crystal; space group; case; method; remark; result; expt.
Ti2W2VN5; I4mm; -; PET-OMat-S (machine-learned potential); -; volume 9.8 Å^3/atom; -
MoReS2Te2; P-6m2, hexagonal; -; PBE+D3(BJ); -; formation energy per atom -0.38 eV/atom; -
O5Ta2; Cmmm, orthorhombic; +1.6% uniaxial strain along [100]; HSE06@PBE; -; calculated bandgap energy 3.92 eV; unstrained O5Ta2 (phase not stated): band gap = 4.2 eV (300 K)
SiSn; I-4m2, tetragonal; -; PBEsol; -; formation energy per atom 0.27 eV/atom; -
Cl2CuK; P4/mmm, tetragonal; -; r2SCAN+D3(BJ); -; volume 22.9 Å^3/atom; -
Ti2VCN2; P-3m1; -; PBE; "doubtful; without LO-TO splitting"; top zone-centre optical mode 666 1/cm; -
S3SeTiW; P3m1, trigonal; at 6 GPa; LDA; -; calculated bandgap energy 0.00 eV; -
Sn2SiGeS4Se4; C2; -; HSE06@PBE; -; calculated bandgap energy 2.71 eV; -
As3Ga5PSb; R3m, rhombohedral; -; r2SCAN; -; volume 23.4 Å^3/atom; -
Li2NbO6Ta; C2, monoclinic; -2.25% biaxial strain in the (001) plane, other dimensions held; r2SCAN; -; calculated bandgap energy 4.15 eV; -
S3SeZr2; P3m1, trigonal; -; LDA (VWN); -; hole effective mass m_h* harmonically averaged over directions 0.286 mₑ; -
LaLuN2; P4/mmm, tetragonal; -; HSE06; doubtful: the step to a band edge, which was taken from another method's bands, may not hold here; calculated bandgap energy 0.00 eV; -
B2Ga4N3P3; P3m1, trigonal; at 1.5 GPa; rev-vdW-DF2; -; mean density of states in a window of roughly ±0.4 eV centred on E_F 0.152 states/eV per atom; -
AuF2H2Sc; R3m, rhombohedral; at 3 GPa; MACE-MPA-0+D3(BJ) (machine-learned potential); -; volume 12.1 Å^3/atom; -
Nb2Ru9Ta; P4/mmm, tetragonal; -; PET-MAD-S 1.6 (machine-learned potential); -; "Hill shear modulus 86.31 GPa; VRH-averaged elastic modulus E 231.2 GPa; second-order elastic constant C11 290.6 GPa; second-order elastic constant C12 213.8 GPa; second-order elastic constant C13 215.4 GPa; second-order elastic constant C33 291.0 GPa"; -
AgCoCu2; Cmmm, orthorhombic; -; MACE-MPA-0 (machine-learned potential); -; compression modulus 131 GPa; -
Ge2O8SiSn; Cmm2, orthorhombic; -; PET-OMat-S (machine-learned potential); -; "Hill shear modulus 118.0 GPa; VRH-averaged elastic modulus E 297.0 GPa"; -
CdPbSe2; R3m, rhombohedral; -; PBE; -; "density 5.729 g/cm3; nearest-neighbor distance averaged over all atoms 2.782 Å; lattice constant a 4.431 Å; c 48.86 Å; d_avg (Se site to first-shell neighbours) 2.818 Å"; -
LiMoSO; R3m; at 10 GPa; PBEsol; -; relative volume change -7.904 %; -
Mo2S6W; -; 2D sheet, +3.6% biaxial strain in its plane; Stillinger-Weber (force field); -; "E(ε) − E(0) 29.00 meV/atom; mean normal membrane stress (tension positive) 4.184 N/m"; -
GeO8Si2Zr; C2, monoclinic; -1.5% biaxial strain in the (100) plane; PBEsol; -; "E(ε) − E(0) 1.048 meV/atom; average in-plane stress (tensile positive) -0.344 GPa"; -
CaCu5-type Co5Gd; -; -3% uniaxial strain along [0001]; WC; -; "mean density of states in a window of roughly ±0.2 eV centred on E_F 1.708 states/eV per atom; spin polarization ratio near the Fermi energy -76.45 %; maximum atom-resolved spin moment 6.774 μ_B"; -
GeHfO6Zn2; R3, rhombohedral; -; MACE-MPA-0 (machine-learned potential); -; compression modulus 165 GPa; -
Ga2Al4AsPSb4; P3m1; -; PBEsol+D3(BJ); doubtful: the gap is so narrow that the bands may be crossed or inverted; calculated bandgap energy 0.03 eV; -
MoReTe4; P-6m2, hexagonal; -; LDA; doubtful: it includes the strain energy of another functional's geometry; formation energy per atom 0.02 eV/atom; -
alpha-BiLi; -; -; PBEsol; -; Debye temperature from elastic wave velocities 161.9 K; Debye temperature = 133 K (calorimetric, T^3 term of low-temperature heat capacity in 1 kOe)
InAl4P5; R3m; +1% uniaxial strain along [0001], other dimensions held; PBE; -; CBM effective mass 0.34 mₑ; -
Cd3STe2; I-4m2, tetragonal; -1% biaxial strain in the (100) plane; Stillinger-Weber (force field); -; volume 30.4 Å^3/atom; -
NiSi4Ti3; Pm, monoclinic; -; PBEsol; -; formation energy per atom -0.62 eV/atom; -
AuNi3; R-3m, rhombohedral; -; SevenNet-l3i5 (machine-learned potential); -; formation energy per atom 0.18 eV/atom; -
Ge2PbSi; P-4m2, tetragonal; -; PET-MAD-S 1.6 (machine-learned potential); -; volume 26.3 Å^3/atom; -
HfSnS4; Cmmm; -1.5% uniaxial strain along [100]; PBEsol; -; "lattice constant a 8.330 Å; unit-cell edge length b 8.567 Å; c 3.751 Å; density 5.279 g/cm3; nearest-neighbor distance averaged over all atoms 2.500 Å; shortest center-to-vertex distance in the S coordination polyhedron 2.498 Å"; -